Computed values

We ran HSE on Ba3ScMo2O9 (Cm) and found that its calculated smallest direct band-gap energy Eg,dir is 1.54 eV.

We ran r²SCAN on La3Gd5O12 (I2_12_12_1, no. 24) and found that its calculated smallest direct band-gap energy Eg,dir is 4.10 eV.

We ran r²SCAN on Ag4CuF6 (P4/mnc, no. 128) and found that its calculated smallest direct band-gap energy Eg,dir is 0.66 eV.

We ran HSE on K2Na2CeS4 (C2/m, no. 12) and found that its calculated smallest direct band-gap energy Eg,dir is 2.43 eV, its bandgap calculated with spin–orbit coupling (SOC) is 2.09 eV and its calculated smallest direct gap including spin–orbit coupling (SOC) is 2.30 eV.

We ran HSE on C12H24CuN10O8 (P-1) and found that its calculated smallest direct band-gap energy Eg,dir is 4.26 eV.

We ran r²SCAN+rVV10 on BaAu2SnSe4 (Ama2, no. 40) and found that its calculated smallest direct band-gap energy Eg,dir is 0.42 eV and its bandgap calculated with spin–orbit coupling (SOC) is 0.29 eV.

When MnSn2SbO8 (Cmmm, no. 65) is calculated with HSE, the calculated smallest direct band-gap energy Eg,dir is 2.60 eV and the bandgap calculated with spin–orbit coupling (SOC) is 2.47 eV.

We ran HSE on C6H9ClCuN2O4 (P-1, no. 2) and found that its calculated smallest direct band-gap energy Eg,dir is 3.74 eV.

We ran HSE on Ba4Nd2Cd3Se10 (Cmc2_1, no. 36) (remark: 4f levels left out) and found that its calculated smallest direct band-gap energy Eg,dir is 2.30 eV.

When AmB4O7 (Pmn2_1, no. 31) is calculated with HSE, the calculated smallest direct band-gap energy Eg,dir is 3.75 eV.

When Cu3(TeO3)2Cl2 (C2/m, no. 12) is calculated with HSE, the calculated smallest direct band-gap energy Eg,dir is 3.40 eV and the bandgap calculated with spin–orbit coupling (SOC) is 3.18 eV.

We ran HSE on Cs2PbGeBr6 (Fm-3m, no. 225) and found that its calculated smallest direct band-gap energy Eg,dir is 1.49 eV, its bandgap calculated with spin–orbit coupling (SOC) is 0.69 eV and its calculated smallest direct gap including spin–orbit coupling (SOC) is 0.69 eV.

We ran HSE on FeV2Se4 (C2/m, no. 12) and found that its calculated smallest direct band-gap energy Eg,dir is 1.18 eV.

When Ba3Fe2ZrO8 (P-3m1, no. 164) is calculated with HSE, the calculated smallest direct band-gap energy Eg,dir is 4.22 eV.

When CeHf2N4 (Cmcm) is calculated with HSE, the calculated smallest direct band-gap energy Eg,dir is 0.97 eV, the bandgap calculated with spin–orbit coupling (SOC) is 0.45 eV and the calculated smallest direct gap including spin–orbit coupling (SOC) is 0.97 eV.

When TeO3 (R-3c) is calculated with GW (G0W0 from r²SCAN), the calculated smallest direct band-gap energy Eg,dir is 3.39 eV, the renormalisation factor Z at the valence-band maximum is 0.75, the quasiparticle weight at the conduction band minimum is 0.80, the bandgap calculated with spin–orbit coupling (SOC) is 3.37 eV and the calculated smallest direct gap including spin–orbit coupling (SOC) is 3.39 eV. When it is measured, the band gap is 3.25 eV (VF3-type rhombohedral (phase I, beta-TeO3), powder).

When SrMgRu2O8 (P-3m1) is calculated with HSE, the calculated smallest direct band-gap energy Eg,dir is 2.53 eV.

We ran HSE on CaLaCuTe2Se (Cmcm, no. 63) and found that its calculated smallest direct band-gap energy Eg,dir is 1.60 eV, its bandgap calculated with spin–orbit coupling (SOC) is 1.06 eV and its calculated smallest direct gap including spin–orbit coupling (SOC) is 1.46 eV.

We ran HSE on CeY3S6 (P21/m) and found that its calculated smallest direct band-gap energy Eg,dir is 1.88 eV.

When La3ZnO6 (Cmc2_1, no. 36) is calculated with HSE, the calculated smallest direct band-gap energy Eg,dir is 0.86 eV.

When Cs2LiSbBr6 (Fm-3m, no. 225) is calculated with HSE, the calculated smallest direct band-gap energy Eg,dir is 3.47 eV, the bandgap calculated with spin–orbit coupling (SOC) is 2.91 eV and the calculated smallest direct gap including spin–orbit coupling (SOC) is 3.37 eV.

When Y3BiS6 (P21/m) is calculated with HSE, the calculated smallest direct band-gap energy Eg,dir is 2.65 eV, the bandgap calculated with spin–orbit coupling (SOC) is 2.03 eV and the calculated smallest direct gap including spin–orbit coupling (SOC) is 2.08 eV.

When La2Cu2O5 (P4_2/m, no. 84) is calculated with r²SCAN+U, the calculated smallest direct band-gap energy Eg,dir is 1.54 eV.

We ran r²SCAN+U on Li6Ni2O7 (P-1) and found that its calculated smallest direct band-gap energy Eg,dir is 1.06 eV.